DFT results

1. MgZrPd2 (space group Cmmm): PET-OMAD-S (machine-learned potential) atomic volume 17.1 Å³ per atom
2. Mn6SiGeC2 (space group I-42m): HSE06 hybrid DFT (remark: doubtful: it relaxed to a cell whose proportions differ from the given one's by over 8%) atomic volume 14.1 Å³ per atom
3. LaCu5 (space group F-43m): HSE06 hybrid DFT atomic volume 15.8 Å³ per atom
4. Ge8S3Se4Te (space group P4/mmm): PET-OMat-S (machine-learned potential) atomic volume 22.4 Å³ per atom
5. La2YIn3S6 (space group C2/m): r2SCAN meta-GGA atomic volume 27.9 Å³ per atom
6. LuTe (lutetium monotelluride) (space group P-6m2): r2SCAN meta-GGA atomic volume 27.6 Å³ per atom; vs experimental value: LuTe (Fm-3m): volume = 26.48 Å³/atom (diffraction)
7. CoNiAl2 (space group Pmma), -1% biaxial strain in the (010) plane: PET-OMat-S (machine-learned potential) atomic volume 11.8 Å³ per atom
8. HfO3 (space group Cmcm), under biaxial strain of -1% in the (010) plane: r2SCAN+D3(BJ) atomic volume 11.4 Å³ per atom
9. SrMgYTaO6 (space group F-43m): SevenNet-l3i5 (machine-learned potential) atomic volume 12.6 Å³ per atom
10. MgCd2Zn2O5 (space group P1), P1-ordered: HSE06 hybrid DFT atomic volume 13.6 Å³ per atom
11. In6S2OSe6 (space group Imm2): DFT (PBEsol) atomic volume 27.2 Å³ per atom
12. Nb2Co2GeTi (space group Pmc21): r2SCAN meta-GGA atomic volume 14.5 Å³ per atom
13. Nb16CuPt (space group Cmmm), +1.6% biaxial strain in the (010) plane: DFT (PBEsol) atomic volume 17.3 Å³ per atom
14. Ti2WCr2Mo (space group C2/m): MACE-MPA-0 (machine-learned potential) atomic volume 15.3 Å³ per atom
15. KVF2Cl2 (space group P4/mmm): DFT (PBEsol) atomic volume 19.7 Å³ per atom
16. Hf2ZrCo3 (space group P4/mmm): r2SCAN meta-GGA (remark: doubtful) atomic volume 16.1 Å³ per atom
17. cubic inverse perovskite Sr3SiO: DFT-LDA atomic volume 24.1 Å³ per atom; vs experimental value: Sr3SiO (Pnma): volume = 25.54 Å³/atom (diffraction)
18. HfV3 (space group P4/nmm): SevenNet-l3i5 (machine-learned potential) atomic volume 15.7 Å³ per atom
19. CeSb5 (space group C2/m): PET-OMat-S (machine-learned potential) atomic volume 27.9 Å³ per atom
20. Li5PO (space group P4/mmm): vdW-DF3-opt2 atomic volume 11.1 Å³ per atom
21. Hf2Nb3RuN6 (space group Amm2): SevenNet-0 (machine-learned potential) atomic volume 11.1 Å³ per atom
22. TiNbN2 (space group P4/mmm), under biaxial strain of -0.8% in the (001) plane: r2SCAN meta-GGA atomic volume 10.1 Å³ per atom
23. Sn4Ta4TeSe3 (space group I4mm): rVV10 atomic volume 24.4 Å³ per atom
24. Cr2AlInSe6 (space group Cm), spin-polarized, FM: r2SCAN+rVV10 atomic volume 23.2 Å³ per atom